Computed values

| Crystal | Space group | System | Method | Calculated lowest direct bandgap [eV] | expt. |
|---|---|---|---|---|---|
| AsSbSTe2 | - | sheet, +1.6% biaxial strain in its plane | HSE06+D3(BJ) | 1.446 | - |
| tetragonal Pb₃Sn₂ZnS₆ | P4mm | - | HSEsol | 0.636 | - |
| β-GaSe | P6₃/mmc | biaxially strained by -2.25% in the (0001) plane | GW (G0W0@PBEsol) | 2.304 | unstrained GaSe (P63/mmc): smallest direct gap 1.97 eV (powder, diffuse reflectance) |
| monoclinic ordered Ga₀.₁₂₅Al₀.₈₇₅P | Pm | uniaxial strain ∥ [010]: -2% | DFT (LDA) | 1.877 | - |